1. SnBiSbTe₄, isolated sheet: DFT-PBE electron band mass 0.11 mₑ
2. face-centered cubic niobium: DFT-r2SCAN density of states within about 0.2 eV of the Fermi energy 1.339 states/eV per atom, average Fermi velocity 5.357 10⁵ m/s
3. ordered Ge₀.₅Si₀.₅C (P-6m2), (0001) in-plane biaxial strain of -0.75%: DFT (LDA) volume per atom 14 A^3/atom
4. B2Te5 (I4/m): DFT-PBEsol formation energy 0.2 eV/atom
5. 4H-silicon carbide (P6₃mc), initial space group P63mc: rev-vdW-DF2 formation energy -0.3 eV/atom [experimental value: formation enthalpy -66.6 kJ/mol (4H)]
6. CuAlAsI (R3m): PBE+D3(BJ) volume per atom 22 A^3/atom
7. ReTcO₆ (P4/mmm): DFT-PBEsol density of states within about 0.2 eV of the Fermi energy 0.248 states/eV per atom
8. MgZnO2 (P3m1), P3m1 order with 33% unlike pairs: DFT (LDA) (remark: doubtful: it includes the strain energy of another functional's geometry) total energy with respect to the P3m1 configuration with 17% unlike-atom pairs -3.610 meV atom⁻¹
9. Hf3CN2 (C2/m): AM05 density of states within about 0.4 eV of the Fermi energy 0.245 states/eV per atom
10. SnC₃O₈ (P3m1): PBE0@PBE theoretical lowest direct band-gap energy E_dir 3.938 eV
11. Cs₂CdNiF₆ (P4/mmm): PBE+U largest local spin magnetic moment μ_spin 1.840 μ_B
12. CdSn5O6 (Cm), +1.5% uniaxial strain along [100], other dimensions held: HSE06+D3(BJ) theoretical lowest direct band-gap energy E_dir 1.959 eV
13. ordered In₀.₂Ga₀.₆Al₀.₂P (R3m), (0001) in-plane biaxial strain of +2.25%: GFN1-xTB (tight binding) strain energy Es 9.946 meV atom⁻¹, avg. in-plane stress (+ = tension) 3.002 GPa
14. ordered Ga₀.₅In₀.₅As₀.₅Sb₀.₅ (Pmm2), -1% [010] uniaxial strain: DFT-PBE (remark: without LO-TO splitting) highest Γ-point phonon frequency 213 1/cm
15. Hg₃S₂Te (C2): rVV10 volume per atom 28 A^3/atom
16. Ca3Ga (Fm-3m): DFT-r2SCAN volume per atom 30 A^3/atom
17. PdNi₂ (P-3m1): DFT-PBE formation energy 0.1 eV/atom
18. Y₂MnCoO₆ (P-6m2): DFT-PBE (remark: not the ground state) magnetization M 0.6 Bohr magnetons per atom
19. MnCu7Sb4 (Amm2), -1% uniaxial strain along [001]: DFT-PBE magnetization M 0.3 Bohr magnetons per atom
20. CeZrNi₄ (F-43m), [111] axis strained by +3%, remaining dimensions unchanged: SevenNet-0 (machine-learned potential) strain energy Es 7.680 meV atom⁻¹, uniaxial stress (+ tensile, − compressive) 5.373 GPa
21. Cd₃SSe₂ (R3), (0001) biaxial strain, ε∥ = +3%, ε⊥ = 0: DFT-r2SCAN average nearest-neighbor distance ⟨dNN⟩ 2.643 Å, shortest Se nearest-neighbour distance 2.682 Å, first-shell Se bond distance (max.) 2.730 Å
22. hcp copper, (11-20) in-plane biaxial strain of +3%: DFT-PBE (remark: without LO-TO splitting) highest Γ-point phonon frequency 201 1/cm
23. LiF (Fm-3m), +1.6% uniaxial strain along [001], other dimensions held: DFT (LDA) lowest zone-center optical phonon frequency (negative if imaginary) 302.1 1/cm, ⟨ε∞⟩ 2.114, long-wavelength refractive index n∞ averaged over polarisation directions 1.454, optical birefringence (extraordinary minus ordinary) 0.003 [experimental value: unstrained LiF (Fm-3m): refractive index 1.3915 (at 589 nm); unstrained LiF (rocksalt, Fm-3m): electronic permittivity 1.92 (long-wavelength electronic)]
24. TiSiC₂ (P3m1): rSCAN (remark: doubtful: it includes the strain energy of another functional's geometry) formation energy -0.3 eV/atom